DFT results

compound & symmetry & system & theory & volume per atom [Å3/atom] & experimental value \\
\hline
AlAgSiS4 & I-4 & - & PBEsol & 20.6 & - \\
CaCl2-type RuO2 & Pnnm & - & PBEsol & 10.3 & RuO2 (P42/mnm): volume = 10.45 Å³/atom (diffraction) \\
Zn2Au2Ba3As4 & P-3m1 & uniaxially strained by -1.5% along [1-100] & PBEsol & 25.2 & - \\
Ti2SSeTe2 & Pm & - & optB88-vdW & 24.8 & - \\
Pt7Cu & Fm-3m & - & r2SCAN & 14.9 & volume = 14.77 Å³/atom (diffraction) \\
Al3GaAs3Sb & Amm2 & - & LDA & 23.8 & - \\
Mg6IrRh2Cu3 & C2/m & at 3 GPa & r2SCAN+SOC & 14.4 & - \\
wurtzite CdS & P63mc & uniaxially strained by +0.5% along [1-100] & r2SCAN & 25.5 & unstrained CdS (P63mc): volume = 25.12 Å³/atom (diffraction) \\
InCs4F5 & I4 & - & PET-MAD-S 1.6 (machine-learned potential) & 25.7 & - \\
BaIBr & F-43m & - & rVV10 & 43.0 & - \\
Sn2S & P63/mmc & - & PET-OMAD-S (machine-learned potential) & 23.6 & - \\
MoW5Ru2C2N2 & C2 & - & SOGGA & 11.9 & - \\
Ag2Au3 & C2/m & biaxial ε_∥ = +1.2%, (001) plane & r2SCAN & 17.5 & - \\
AlMo4MgC2 & P-6m2 & - & SOGGA & 13.5 & - \\
ordered Sn0.125Si0.875 & I-42m & biaxial ε_∥ = -2%, (001) plane & GFN1-xTB (tight binding) & 22.5 & - \\
Al3GaIn2P6 & P3m1 & - & SOGGA & 21.8 & - \\